{"formula": "intermetallic Ni3Fe", "sg": "I4/mmm", "xc": "DFT (PBEsol)", "volume per atom [A^3/atom]": 10.6, "experimental value": "Ni3Fe (Pm-3m): volume 11.14 Å³/atom (diffraction)"}
{"formula": "MoSi2-type Au2Al", "case": "ε_[001] = -3%, uniaxial", "xc": "EAM (force field)", "lowest zone-center optical phonon frequency (negative if imaginary) [cm^-1]": 94.36}
{"formula": "DyTlVO4", "sg": "P4/nmm", "xc": "PBE+U", "volume per atom [A^3/atom]": 15.0}
{"formula": "SiGe", "sg": "P3m1", "case": "+2% uniaxial strain along [0001]", "xc": "GW (G0W0@PBE)", "calculated VBM–CBM gap [eV]": 0.78, "experimental value": "Si0.5Ge0.5 (alloy, amorphous): optical gap 1.45 eV (film, hydrogenated a-Si,Ge:H, about 50 at.% Ge, glow discharge, Tauc plot)"}
{"formula": "CoF2", "sg": "P42/mnm", "xc": "DFT (PBEsol)", "vt (polycrystal) [km/s]": 2.654, "Debye temperature ΘD from the average sound velocity [K]": 396.2, "experimental value": "transverse speed of sound 2.866 km/s (rutile, 298 K, isotropic Hill average from single-crystal elastic constants, ultrasonic pulse), Debye temperature 422.5 K (rutile, 298 K, from elastic constants, from Hill average sound velocities at room temperature, ultrasonic pulse)"}
{"formula": "lead tin titanium oxide (Pb3SnTi2O9)", "sg": "Cmmm", "case": "at p = 4.5 GPa", "xc": "LAK", "remark": "doubtful", "average electron effective mass [m_e]": 3.77}
{"formula": "Pb2B2O5", "sg": "P-1", "xc": "MACE-MPA-0 (machine-learned potential)", "E_form [eV/atom]": -2.05}
{"formula": "Ga8P7As", "sg": "Cm", "xc": "MACE-MPA-0+D3(BJ) (machine-learned potential)", "volume per atom [A^3/atom]": 20.5}